Simulation summary

CuI₃ [P1̄, triclinic]
functional: r2SCAN+rVV10
exfoliation energy normalised by in-plane area: 17.1 meV/Å²

cubic GaN
functional: r2SCAN
volume: 11.4 A^3/atom
lab value: GaN (P63mc): volume 11.52 Å³/atom (diffraction)

Ba4Cu2Sc2O9 [Fmmm], (001) surface
functional: r2SCAN
remark: may be polar
surface energy σ: 0.98 J/m^2

Sc₄TiN₅ [Immm, orthorhombic]
functional: r2SCAN, for its lowest face
surface energy: 1.35 J/m^2
work function: 2.56 eV

NbNi₂Al₅ [I4/mmm, tetragonal]
functional: r2SCAN
calculated electronic band gap: 0.00 eV

Bi₂O₂(SO₄) [C2/c, monoclinic]
functional: r2SCAN, with faces that a learned potential relaxed and DFT didn't
5 nm particle formation energy from slabs optimized with a machine learning potential rather than DFT: -1.419 eV/atom

Ti3PbB [Pm-3m]
functional: r2SCAN
formation enthalpy: -0.41 eV/atom

stannite-type Ag₂ZnSnS₄, (001)-oriented surface
functional: r2SCAN+rVV10
EA (semi-local DFT): 4.42 eV
E_vac − E_VBM (semilocal DFT): 5.17 eV

Ge₃As₂P [C2/m, monoclinic]
functional: r2SCAN+rVV10
magnetic moment: 0.00 μ_B/atom

Heusler Ni2NbGa [Fm-3m], (110) surface
functional: RPBE
RPBE adsorption energy of N: -1.77 eV
RPBE adsorption energy of O: -1.65 eV
difference in energy of adsorption (N minus O) at the GGA-RPBE level: -0.124 eV

Y5ScN6 [C2/m], W on Y's site
functional: a hydrogen-like model (on r2SCAN's band mass)
remark: a hydrogen-like estimate
EC − ED (HSE06): 0.00 eV
depth of the deepest CTL from the closest band edge (HSE06 hybrid functional): 0.01 eV

Ir2MnSi [I4/mmm]
functional: r2SCAN
calculated density: 14.52 g/cm^3
E_compound − E_competing phases: 79 meV atom⁻¹
cohesion energy: 6.08 eV/atom
DOS at the Fermi level: 0.28 per eV per atom